formula, symmetry, case, theory, remark, result, experiment
Sc4Sb2PS, No. 10, "neutral scandium on the antimony site (site 1 of 2), 32-atom cell, from the pure elements", OFR2, doubtful: it includes the strain energy of another functional's geometry, ΔEf 4.17 eV, -
MgTi3C, Pm-3m, -, DFT (r2SCAN), -, electronic density of states near the Fermi level (within about 0.4 eV) 0.579 states/eV per atom, -
BaMgF4, No. 63, -, HISS+SOC, -, calculated band gap Eg 10.35 eV, BaMgF4 (Cmc21): optical gap = 9.5 eV (absorption onset from transmission and excitation spectra)
Mn2CoNi, No. 119, "substitutional iron impurity at the manganese site (site 1 of 2), 1 in 16", DFT (PBEsol), doubtful, electronic density of states near the Fermi level (within about 0.4 eV) 1.067 states/eV per atom; electron spin polarization in an energy window around EF -18.01 %; total magnetic moment per cell 10.14 μB; largest on-site spin moment 2.418 μB, -
Zr3N2, No. 160, -, MVS, -, electronic density of states near the Fermi level (within about 0.2 eV) 0.662 states/eV per atom, -
Ga2BiSbO8, No. 65, -, SevenNet-0 (machine-learned potential), -, min. optical phonon freq. at Γ (imag. as negative) 90.81 cm^-1, -
Ca2Cu3Ge, No. 194, "substitutional silicon impurity at the germanium site, 1 in 6", hybrid DFT (HSE06), doubtful: it includes the strain energy of another functional's geometry, energy of substitution 0.18 eV, -
Cs2KRhCl6, No. 225, -, MACE-MPA-0 (machine-learned potential), -, longitudinal sound velocity vl (polycrystalline) 2.870 km s⁻¹; S-wave velocity of the polycrystalline material 1.614 km s⁻¹; Debye temperature from elastic constants 168.8 K, -
GaAl2BAs4, No. 160, "substitutional germanium impurity at the gallium site, 1 in 4", mBEEF, doubtful, energy of substitution 1.56 eV, -
YRuIrSi2, I-4m2, "neutral Ru vacancy, 25-atom cell, from the pure elements", r2SCAN+D3(BJ), -, ΔEf 2.38 eV, -
CaNbO4, P-1, "(110) surface, 3.7 Å film", hybrid DFT (HSE06), -, ionisation energy 7.12 eV, -
NbW2(100) surface, No. 65, 6.4 Å film, DFT (r2SCAN), -, vacuum work function 4.06 eV, -
FePd2SeS, No. 46, -, DFT (r2SCAN), doubtful: it includes the strain energy of another functional's geometry, mixing energy relative to FePd2Se2 and FePd2S2 in the Ibam structure 14.51 meV per atom, -
Rb2MgClBr3(100) surface, No. 71, 7.5 Å film, HSE12+SOC, -, calculated band gap Eg 4.73 eV, -
CsRhSe2, P-3m1, "neutral Cs vacancy, 36-atom cell, from the pure elements", DFT (PBEsol), -, ΔEf 1.26 eV, -
Ta3W2N5, Amm2, "neutral N vacancy (site 1 of 5), 50-atom cell, from the pure elements", PET-MAD-S 1.6 (machine-learned potential), -, ΔEf 1.82 eV, -
V5InBC, Imm2, -, DFT (r2SCAN), -, heat of formation -0.31 eV/atom, -
TaMnGa2, P4/mmm, "neutral He interstitial, 32-atom cell", DFT (PBEsol), doubtful, total magnetic moment per cell 20.77 μB, -
Hf5MoFe4(110) surface, No. 123, 8.8 Å film, PET-OMat-S (machine-learned potential), -, surface formation energy 2.07 J m-2, -
CdHg2SeTe2, No. 119, "substitutional vanadium impurity at the cadmium site, 1 in 5", DFT (r2SCAN), "doubtful: the moment doesn't fit the electron count, so bands are partly filled on this k-mesh", total magnetic moment per cell 2.75 μB; largest on-site spin moment 2.469 μB, -
LaAlGe2(001) surface, No. 63, 7.1 Å film, BEEF-vdW, doubtful: it includes the strain energy of another functional's geometry, surface formation energy 0.49 J m-2, -
K2NaNbSe4, -, "film, in (100) orientation,, about 12 Å thick (on the ordered crystal's own axes), with Te for the outermost Se", HISS+SOC, -, conduction band minimum below the vacuum level 3.98 eV, -
Ge4Si, No. 8, -, DFT (r2SCAN), -, lattice parameter along the a axis 13.18 angstrom; lattice parameter b 3.977 angstrom; unit-cell parameter c 9.734 angstrom, -
ZrV2Ru3(110) surface, No. 123, 8.4 Å film, DFT (PBEsol), -, vacuum work function 4.45 eV, -